Calculated properties

formula & space group & case & functional & remark & result & experiment \\
\hline
Ca2ZrSnO6 & P4/mmm & - & HSE06@PBE & - & computed lowest direct bandgap 4.964 eV & - \\
Cd1 Mg3 S6 Zn2 & No. 6 & - & SevenNet-0 (machine-learned potential) & without LO-TO splitting & ω$_{max}$(Γ) 338 cm⁻¹ & - \\
wurtz-stannite Li$_{2}$CdSnS$_{4}$ & - & (001) biaxial strain, ε = +3.6% & DFT-PBEsol & - & ε$_{s}$ 8.5 & - \\
Co1 Si1 Ti1 & No. 189 & +1.5% [0001] uniaxial strain & DFT-PBE & - & DOS within ~0.2 eV of E$_{F}$ 0.677 states/eV per atom & - \\
ferroelectric orthorhombic zirconia & - & - & DFT-PBEsol & - & total energy relative to the CaF₂-type structure -29.66 meV/atom & - \\
Zn2SSe & P3m1 & +2% biaxial strain in the (0001) plane & SevenNet-0 (machine-learned potential) & - & E$_{strained}$ − E$_{unstrained}$ 6.404 meV/atom; mean in-plane stress (negative in compression) 2.287 GPa & - \\
ordered Sn$_{0.25}$Si$_{0.75}$O$_{2}$ & No. 12 & - & SevenNet-0 (machine-learned potential) & - & formation energy -2.31 eV per atom & - \\
wurtzite mercury telluride & - & - & PBE+D3 & - & mean atomic volume 35.6 A^3/atom & HgTe (F-43m): volume 33.85 Å³/atom (diffraction) \\
α-gallium nitride & - & at 5 GPa & DFT-PBE & - & minimum optical phonon frequency ω$_{min}$ at the Γ point (imaginary modes negative) 136.3 cm⁻¹ & - \\
Mg3 S1 Se5 Zn3 & No. 156 & at the lattice parameters of Cd$_{3}$Zn$_{3}$SSe$_{5}$ & DFT-HSE06 & - & computed lowest direct bandgap 2.733 eV & - \\
orthorhombic NaTaO3 & Pnma & at 6 GPa & DFT-PBEsol & - & mean atomic volume 11.3 A^3/atom & NaTaO3 (Pnma) at ambient pressure: volume 11.74 Å³/atom (diffraction) \\
Mn2 Se4 Zn1 & No. 227 & +1% [001] uniaxial strain & PW91 & - & computed bandgap 0.00 eV & - \\